tetragonal Ag1 Cu2 Sb1 Te4 in No. 121
functional: PBEsol
elastic stiffness coefficient c33: 68.15 GPa
elastic stiffness coefficient c44: 22.50 GPa
ν_VRH: 0.359
longitudinal wave velocity of the polycrystalline aggregate: 3.486 km/s
shear sound speed (polycrystalline): 1.635 km/s
Debye temperature from elastic wave velocities: 179.0 K

SrCdZn2Si2 in P-3m1
functional: PBEsol
elastic stiffness coefficient c33: 64.25 GPa
elastic stiffness coefficient c44: 12.07 GPa
direction-averaged Drude plasma frequency: 3.177 eV
ab-plane unscreened plasma frequency: 3.391 eV
Drude plasma frequency for light polarized along c: 2.700 eV
(ρλ)_avg over directions: 31.58 10⁻¹⁶ Ω m²

tetragonal Ni1 Rh1 Sc1 Si2 in No. 119
functional: PBEsol
elastic stiffness coefficient c33: 291.2 GPa
elastic stiffness coefficient c44: 78.75 GPa
ν_VRH: 0.308
longitudinal wave velocity of the polycrystalline aggregate: 6.595 km/s
shear sound speed (polycrystalline): 3.475 km/s
Debye temperature from elastic wave velocities: 476.1 K

rhombohedral In1 Li1 O6 Sn2 in No. 146
functional: PBEsol
elastic stiffness coefficient c33: 219.9 GPa
elastic stiffness coefficient c44: 76.49 GPa
ν_VRH: 0.278
longitudinal wave velocity of the polycrystalline aggregate: 6.142 km/s
shear sound speed (polycrystalline): 3.404 km/s
Debye temperature from elastic wave velocities: 497.0 K

tetragonal Al1 As4 Ga2 In1 in No. 82
functional: PBEsol
elastic stiffness coefficient c33: 98.61 GPa
elastic stiffness coefficient c44: 47.94 GPa
ν_VRH: 0.264
estimated Vickers hardness (empirical correlation): 5.601 GPa
longitudinal wave velocity of the polycrystalline aggregate: 4.802 km/s
shear sound speed (polycrystalline): 2.718 km/s

MgPd4Zn2Ga in P4/mmm
functional: PBEsol
elastic stiffness coefficient c33: 177.2 GPa
elastic stiffness coefficient c44: 81.98 GPa
ν_VRH: 0.322
longitudinal wave velocity of the polycrystalline aggregate: 4.889 km/s
shear sound speed (polycrystalline): 2.504 km/s
Debye temperature from elastic wave velocities: 344.6 K

SrTa2O6 in P-31m
functional: r²SCAN
elastic stiffness coefficient c33: 100.1 GPa
elastic stiffness coefficient c44: 39.50 GPa
ν_VRH: 0.305
longitudinal wave velocity of the polycrystalline aggregate: 4.923 km/s
shear sound speed (polycrystalline): 2.610 km/s
Debye temperature from elastic wave velocities: 356.2 K

TaAlB4 in P6/mmm
functional: PBEsol
elastic stiffness coefficient c33: 435.2 GPa
elastic stiffness coefficient c44: 106.3 GPa
ν_VRH: 0.186
longitudinal wave velocity of the polycrystalline aggregate: 7.732 km/s
shear sound speed (polycrystalline): 4.803 km/s
Debye temperature from elastic wave velocities: 764.2 K

WMoPt4 in P4/mmm
functional: optB88-vdW
elastic stiffness coefficient c33: 400.0 GPa
elastic stiffness coefficient c44: 101.8 GPa
ν_VRH: 0.314
longitudinal wave velocity of the polycrystalline aggregate: 4.656 km/s
shear sound speed (polycrystalline): 2.423 km/s
Debye temperature from elastic wave velocities: 322.9 K

tetragonal Al1 La2 O1 Sr1 in No. 123
functional: HSE06
elastic stiffness coefficient c33: 103.9 GPa
elastic stiffness coefficient c44: 42.22 GPa
ν_VRH: 0.225
longitudinal wave velocity of the polycrystalline aggregate: 4.742 km/s
shear sound speed (polycrystalline): 2.826 km/s
Debye temperature from elastic wave velocities: 314.4 K

tetragonal Ge3 Si1 W8 in No. 89
functional: PBEsol
elastic stiffness coefficient c33: 394.6 GPa
elastic stiffness coefficient c44: 121.8 GPa
ν_VRH: 0.343
longitudinal wave velocity of the polycrystalline aggregate: 5.023 km/s
shear sound speed (polycrystalline): 2.458 km/s
Debye temperature from elastic wave velocities: 334.0 K

trigonal Ag2 Mg2 P4 Sr3 in No. 164
functional: HSE06
elastic stiffness coefficient c33: 90.77 GPa
elastic stiffness coefficient c44: 38.59 GPa
ν_VRH: 0.219
longitudinal wave velocity of the polycrystalline aggregate: 5.194 km/s
shear sound speed (polycrystalline): 3.115 km/s
Debye temperature from elastic wave velocities: 358.8 K

LaNiAs in I41md
functional: PBEsol
elastic stiffness coefficient c33: 183.9 GPa
elastic stiffness coefficient c44: 39.72 GPa
ν_VRH: 0.315
longitudinal wave velocity of the polycrystalline aggregate: 4.713 km/s
shear sound speed (polycrystalline): 2.449 km/s
Debye temperature from elastic wave velocities: 301.2 K

hexagonal Cu2 Mg1 Sr1 in No. 194
functional: PBEsol
elastic stiffness coefficient c33: 58.94 GPa
elastic stiffness coefficient c44: 15.78 GPa
ν_VRH: 0.314
longitudinal wave velocity of the polycrystalline aggregate: 3.859 km/s
shear sound speed (polycrystalline): 2.008 km/s
Debye temperature from elastic wave velocities: 237.8 K

hexagonal Ga3 Ru2 Y1 in No. 191
functional: PBEsol
elastic stiffness coefficient c33: 293.3 GPa
elastic stiffness coefficient c44: 68.68 GPa
direction-averaged Drude plasma frequency: 3.901 eV
ab-plane unscreened plasma frequency: 3.462 eV
Drude plasma frequency for light polarized along c: 4.657 eV
(ρλ)_avg over directions: 11.79 10⁻¹⁶ Ω m²

Li5Pt in P-62m
functional: PBEsol
elastic stiffness coefficient c33: 78.22 GPa
elastic stiffness coefficient c44: 13.29 GPa
ν_VRH: 0.321
longitudinal wave velocity of the polycrystalline aggregate: 3.483 km/s
shear sound speed (polycrystalline): 1.789 km/s
Debye temperature from elastic wave velocities: 242.1 K

wurtzite AlN in No. 186
functional: PBEsol
elastic stiffness coefficient c33: 357.2 GPa
elastic stiffness coefficient c44: 110.8 GPa
ν_VRH: 0.253
estimated Vickers hardness (empirical correlation): 18.02 GPa
longitudinal wave velocity of the polycrystalline aggregate: 10.54 km/s
shear sound speed (polycrystalline): 6.061 km/s
experiment: C33 388.5 GPa (single crystal, ultrasonic pulse-echo), C44 125 GPa (wurtzite, 298 K), Poisson's ratio 0.25 (ceramic, hot-pressed), Knoop hardness 1230 kgf/mm² (hexagonal, load 1 kgf), longitudinal speed of sound 10.4 km/s, transverse speed of sound 6.4 km/s (from the single-crystal elastic constants)

hexagonal Al3 Ir1 Mg2 in No. 194
functional: PBEsol
elastic stiffness coefficient c33: 220.6 GPa
elastic stiffness coefficient c44: 59.14 GPa
ν_VRH: 0.282
longitudinal wave velocity of the polycrystalline aggregate: 5.721 km/s
shear sound speed (polycrystalline): 3.153 km/s
Debye temperature from elastic wave velocities: 410.3 K

tetragonal P1 Rh3 Y1 in No. 107
functional: r²SCAN
elastic stiffness coefficient c33: 257.9 GPa
elastic stiffness coefficient c44: 52.75 GPa
ν_VRH: 0.355
longitudinal wave velocity of the polycrystalline aggregate: 5.451 km/s
shear sound speed (polycrystalline): 2.581 km/s
Debye temperature from elastic wave velocities: 340.8 K

rhombohedral O8 S1 Sb6 in No. 148
functional: r²SCAN
elastic stiffness coefficient c33: 55.43 GPa
elastic stiffness coefficient c44: 8.37 GPa
maximum zone-centre vibrational frequency of the computational cell: 699.1 cm-1
ν_VRH: 0.286
longitudinal wave velocity of the polycrystalline aggregate: 3.242 km/s
shear sound speed (polycrystalline): 1.774 km/s

tetragonal Hf1 Mo1 Rh1 Ta1 in No. 99
functional: PBEsol
elastic stiffness coefficient c33: 354.0 GPa
elastic stiffness coefficient c44: 62.72 GPa
direction-averaged Drude plasma frequency: 3.687 eV
ab-plane unscreened plasma frequency: 4.073 eV
Drude plasma frequency for light polarized along c: 2.757 eV
(ρλ)_avg over directions: 18.94 10⁻¹⁶ Ω m²

trigonal H1 Rb1 Sb1 Sc1 in No. 156
functional: PBEsol
elastic stiffness coefficient c33: 17.84 GPa
elastic stiffness coefficient c44: 10.13 GPa
ν_VRH: 0.340
longitudinal wave velocity of the polycrystalline aggregate: 2.927 km/s
shear sound speed (polycrystalline): 1.441 km/s
Debye temperature from elastic wave velocities: 154.7 K

tetragonal Al2 C1 Ti6 in No. 123
functional: HSE06
elastic stiffness coefficient c33: 214.0 GPa
elastic stiffness coefficient c44: 101.8 GPa
ν_VRH: 0.235
longitudinal wave velocity of the polycrystalline aggregate: 7.920 km/s
shear sound speed (polycrystalline): 4.659 km/s
Debye temperature from elastic wave velocities: 619.7 K

tetragonal Al3 Ca1 Ir2 in No. 123
functional: rev-vdW-DF2
elastic stiffness coefficient c33: 163.6 GPa
elastic stiffness coefficient c44: 83.78 GPa
ν_VRH: 0.225
longitudinal wave velocity of the polycrystalline aggregate: 5.135 km/s
shear sound speed (polycrystalline): 3.061 km/s
Debye temperature from elastic wave velocities: 395.8 K

trigonal S1 Se5 W2 Zr1 in No. 156
functional: rVV10
elastic stiffness coefficient c33: 51.51 GPa
elastic stiffness coefficient c44: 16.61 GPa
ν_VRH: 0.231

tetragonal La3 Sn1 Zn2 in No. 123
functional: PBEsol
elastic stiffness coefficient c33: 76.52 GPa
elastic stiffness coefficient c44: 36.16 GPa
direction-averaged Drude plasma frequency: 3.773 eV
ab-plane unscreened plasma frequency: 3.828 eV
Drude plasma frequency for light polarized along c: 3.661 eV
(ρλ)_avg over directions: 15.84 10⁻¹⁶ Ω m²

tetragonal B2 In1 N4 Sc1 in No. 121
functional: PBEsol
elastic stiffness coefficient c33: 466.9 GPa
elastic stiffness coefficient c44: 22.18 GPa
ν_VRH: 0.376

trigonal Au1 Ni1 Pd1 Sn2 in No. 156
functional: PBEsol
elastic stiffness coefficient c33: 204.0 GPa
elastic stiffness coefficient c44: 20.69 GPa
ν_VRH: 0.411
longitudinal wave velocity of the polycrystalline aggregate: 3.745 km/s
shear sound speed (polycrystalline): 1.454 km/s
Debye temperature from elastic wave velocities: 187.1 K

tetragonal C4 Hf3 Ti1 in No. 123
functional: PBEsol
elastic stiffness coefficient c33: 542.2 GPa
elastic stiffness coefficient c44: 170.6 GPa
ν_VRH: 0.199
longitudinal wave velocity of the polycrystalline aggregate: 6.678 km/s
shear sound speed (polycrystalline): 4.093 km/s
Debye temperature from elastic wave velocities: 592.5 K

rhombohedral Ca1 O4 Zn3 in No. 166
functional: PBEsol
elastic stiffness coefficient c33: 263.0 GPa
elastic stiffness coefficient c44: 56.37 GPa
ν_VRH: 0.341
longitudinal wave velocity of the polycrystalline aggregate: 6.401 km/s
shear sound speed (polycrystalline): 3.145 km/s
Debye temperature from elastic wave velocities: 478.7 K

tetragonal B1 Ga3 N2 P2 in No. 115
functional: PBEsol
elastic stiffness coefficient c33: 226.8 GPa
elastic stiffness coefficient c44: 118.5 GPa
ν_VRH: 0.240
estimated Vickers hardness (empirical correlation): 13.86 GPa
longitudinal wave velocity of the polycrystalline aggregate: 7.458 km/s
shear sound speed (polycrystalline): 4.363 km/s

LaZrBiO6 in P312
functional: PBEsol
elastic stiffness coefficient c33: 128.6 GPa
elastic stiffness coefficient c44: 54.13 GPa
ν_VRH: 0.330
longitudinal wave velocity of the polycrystalline aggregate: 5.301 km/s
shear sound speed (polycrystalline): 2.668 km/s
Debye temperature from elastic wave velocities: 360.7 K